| crystal | space group | system | theory | result | experiment |
|---|---|---|---|---|---|
| PbSnO3 | P4mm | at 4 GPa | GW (G0W0@PBE) | theoretical direct band gap 3.989 eV | PbSnO3 (Fd-3m) at ambient pressure: band gap 2.8 eV (powder, UV-vis diffuse reflectance) |
| KCu3MnS4 | P-43m | +0.75% biaxial strain in the (001) plane | DFT-PBEsol | DOS near E_F (about ±0.2 eV) 0.578 states/eV per atom; spin polarisation of the electronic states near the Fermi level 100 %; largest atomic spin magnetic moment 2.569 Bohr magnetons; strain-induced change in total energy 0.205 meV atom⁻¹; average in-plane stress (σ_xx + σ_yy)/2 (tensile > 0) 0.222 GPa | - |